Compound; Symmetry; System; Method; Remark; Result; experiment
V₂Si₄O₁₃; C2, No. 5; -; r2SCAN+U; -; "shear modulus G 25 GPa; E 59 GPa"; -
VNi₂₃Mg₁₂O₃₆; Cm, No. 8; -; r2SCAN+U; -; "maximum local magnetic moment 2.22 μB; magnetization 0.02 T; magnetic energy difference ΔE = E_other − E_FM (lowest-energy other order) -70 meV per magnetic atom"; -
WSn₁₅Ca₁₆O₄₈; R3, No. 146; -; B3LYP; -; V/N 13.7 Å3/atom; -
La₄Ge₃; I-43d, No. 220; -; r2SCAN+rVV10; -; V/N 29.2 Å3/atom; -
NaGeSi₂As₃; C2/m, No. 12; -; r2SCAN+rVV10; -; "area-weighted mean surface energy from the Wulff construction 0.37 J/m²; surface area fraction of the dominant form on the equilibrium crystal shape 31 %; Wulff shape flatness 1.19; elongation of the Wulff shape 2.82; Wulff crystal sphericity 0.78; energy of formation of a 5 nm nanocrystal -0.139 eV per atom"; -
AlCuSiTe₄; I-4, No. 82; -; derived from a search for surface states (r2SCAN+rVV10); "may differ on a face or cut of like energy; a learned potential puts a cut that couldn't be used 0.05 J/m² lower"; semilocal E_g(surface)/E_g(bulk) 0.00 %; -
La₅Ge₃; P6₃/mcm, No. 193; -; r2SCAN+rVV10; -; "theoretical density 6.27 g/cm3; energy above the convex hull of competing phases 38 meV per atom; cohesive energy E_c 4.98 eV per atom; DOS(E_F) 0.68 per eV per atom"; -
MgC₂; P4₂/mnm, No. 136; Na_{Mg}; r2SCAN, against HSE06's band edges; -; "donor energy level below the bottom of the conduction band 0.80 eV; deepest defect level measured from the nearest band edge 0.80 eV; acceptor transition level relative to the valence band maximum 2.97 eV"; -
NbCoAl; P4122; -; r2SCAN meta-GGA; -; formation energy from the elements -0.38 eV per atom; -
monoclinic ZrLi₂O₃; C2/c, No. 15; -; HSE06 hybrid DFT; -; "calculated minimum direct band gap 5.52 eV; calculated E_gap with SO coupling 5.52 eV"; smallest direct gap 5.5 eV (powder, UV-vis diffuse reflectance)
CaUB4C4; P4/mnc; (001) surface; r2SCAN meta-GGA; -; r2SCAN molecular adsorption energy of CH₄ -0.23 eV; -
NaH₃N₄O₁₂; R3, No. 146; -; HSE06 hybrid DFT; -; calculated minimum direct band gap 5.27 eV; -
Nb2CP; P63/mmc; (10-10) surface; r2SCAN meta-GGA; on (10−10), with the saddle 0.27 eV below the gas; energy barrier for dissociating gaseous H₂O on the surface (r²SCAN) 0.00 eV; -
α-PbO2-type GeO₂; -; -; HSE06 hybrid DFT; -; "calculated minimum direct band gap 3.98 eV; calculated E_gap with SO coupling 3.98 eV"; "GeO2 (amorphous): optical gap 5.63 eV; GeO2 (rutile, P42/mnm): band gap 4.68 eV (10 K, optical absorption)"
Ga₂Co; Fddd, No. 70; -; r2SCAN+rVV10; -; total magnetic moment per atom 0.33 Bohr magnetons per atom; -
TaGaCs₂Se₄S; C2, No. 5; -; r2SCANh; -; "calculated minimum direct band gap 1.15 eV; theoretical density 4.84 g/cm3; energy above the convex hull of competing phases 17 meV per atom"; -
Y₄As₂Te₃; P-3m1, No. 164; V_{Te}⁰, under tellurium-rich conditions; r2SCAN+rVV10; -; energy of formation 2.24 eV; -
Nb₇HfAg₈O₂₄; R3, No. 146; -; r2SCAN meta-GGA; -; formation energy from the elements -2.09 eV per atom; -
BiSn; P6₃/mmc, No. 194; -; r2SCAN+rVV10; -; calculated E_gap 0.00 eV; -
PbZn6Pd7F42; R-3; -; r2SCAN0; the magnetic order is undecided; "maximum local magnetic moment 1.48 μB; magnetization 0.03 T"; -
SiNF; R3m, No. 160; -; r2SCAN+rVV10; -; formation energy from the elements -2.11 eV per atom; -
Ca₄Li₄Sb₃As; Pmn2₁, No. 31; -; DD-RSH-CAM with spin-orbit coupling; -; calculated E_gap 1.31 eV; -
Ga₂ZnZr; I4/mmm, No. 139; (116)-oriented surface; r2SCAN meta-GGA; -; surface formation energy 1.32 J/m²; -
Hf₁₁NiO₂₄; P-1, No. 2; element: O; r2SCAN meta-GGA; -; surface oxygen vacancy formation energy -0.29 eV; -